{"formula": "Sr2MgO2Cl2", "sg": "I4/mmm", "xc": "HSE06", "calculated smallest valence-to-conduction band separation at the same k-point [eV]": 5.64, "calculated band gap with SOC [eV]": 5.32}
{"formula": "KTl2OsCl8", "sg": "P2/m", "xc": "r2SCAN+rVV10", "calculated smallest valence-to-conduction band separation at the same k-point [eV]": 0.43, "calculated band gap with SOC [eV]": 0.17}
{"formula": "AgCuS (copper silver sulfide)", "sg": "Fddd", "xc": "HSE06", "calculated smallest valence-to-conduction band separation at the same k-point [eV]": 1.99, "calculated band gap with SOC [eV]": 1.10, "measured": "AgCuS (room-temperature orthorhombic (beta), Cmc21): band gap = 0.9 eV (optical diffuse reflectance)"}
{"formula": "Lu(OH)2Br", "sg": "Pnma", "xc": "HSE06", "calculated smallest valence-to-conduction band separation at the same k-point [eV]": 5.42, "calculated band gap with SOC [eV]": 5.24, "calculated direct band gap with SOC [eV]": 5.24}